CaF2 [Fm-3m]
functional: DFT-PBEsol
volume: 13 Å³/atom
experimental value: volume 13.59 Å³/atom (diffraction)

BaCaPt3Cu [#160]
functional: SevenNet-0 (machine-learned potential)
volume: 20 Å³/atom

AcOCl [#129]
functional: MACE-MPA-0 (machine-learned potential)
volume: 22 Å³/atom
experimental value: volume 21.31 Å³/atom (diffraction)

KNaSmTaO5 [#129]
functional: DFT-r2SCAN
volume: 15 Å³/atom

BaBi2S6 [#12]
functional: DFT-HSE06
volume: 30 Å³/atom

ordered CuI0.25Cl0.75 [#215]
functional: DFT (LDA)
volume: 20 Å³/atom

Ir8Al [#139]
functional: PET-OMat-S (machine-learned potential)
volume: 14 Å³/atom

Mo3Sb [#223]
functional: SevenNet-0 (machine-learned potential)
volume: 17 Å³/atom

Ta12Sn3Au [#202]
functional: DFT-r2SCAN
volume: 18 Å³/atom

Ca2CdBi2 [#36]
functional: DFT-r2SCAN
volume: 31 Å³/atom

YRuZn2 [#139]
functional: DFT-PBEsol
volume: 16 Å³/atom

Sc6Zn6Sn2Si [C2/m]
functional: SCAN
volume: 18 Å³/atom

TaV2WTe8 [Imm2]
functional: r2SCAN+rVV10
volume: 26 Å³/atom

HfTiInAl [I4/mmm]
functional: DFT-r2SCAN
volume: 19 Å³/atom

FrLiPo [#129]
functional: DFT-r2SCAN
volume: 39 Å³/atom

Ga2AlN2As [#44]
functional: MACE-MPA-0 (machine-learned potential)
remark: doubtful: it relaxed to a cell whose proportions differ from the given one's by over 8%
volume: 15 Å³/atom

Ba3SrIr2O9 [#164]
functional: DFT-r2SCAN
volume: 16 Å³/atom

Pd8Zn3 [#12]
functional: DFT-PBEsol
volume: 14 Å³/atom

Cu5Sn [#155]
functional: DFT-HSE06
volume: 14 Å³/atom

CaTi2Ga4 [#139]
functional: PET-OMat-S (machine-learned potential)
volume: 18 Å³/atom

Zr5Ta3Co2Ni2 [#8]
functional: EAM (force field)
volume: 17 Å³/atom

ZrTiPt2Se6Te2 [Cm]
functional: r2SCAN+D3(BJ)
volume: 24 Å³/atom

Pb2Sn2SeS3 [Cmmm]
functional: DFT-r2SCAN
volume: 26 Å³/atom

Y2Co3Al [#166]
functional: DFT-PBEsol
volume: 15 Å³/atom